Calculated properties

formula & space group & case & functional & result & experimental value \\
\hline
PtPdSe₄ & C2/m & biaxially strained by -0.75% in the (100) plane & mTASK & electronic density of states near the Fermi level (within about 0.2 eV) 0.252 states/eV per atom & - \\
CaNb₂O₆ & C2/m & - & PET-OMat-S+D3(BJ) (machine-learned potential) & cell volume per atom 14.0 Å3/atom & CaNb2O6 (Pbcn): volume = 12.41 Å³/atom (diffraction) \\